First-principles data

According to GGA-PBEsol, PbSnSbCl (Amm2, #38) has an average volume per atom of 29.2 Å3/atom.
At the rev-vdW-DF2 level, Mg2CuO2Cl2 (I4/mmm) shows an average volume per atom of 15.0 Å3/atom.
According to GGA-PBE, cubic lead titanate (Pm-3m, #221) has an average volume per atom of 12.5 Å3/atom. As measured, PbTiO3 (P4mm) has a volume of 12.68 Å³/atom (298 K, diffraction).
At the SevenNet-l3i5 (machine-learned potential) level, CdBe3Te4 (P-43m) shows an average volume per atom of 26.2 Å3/atom.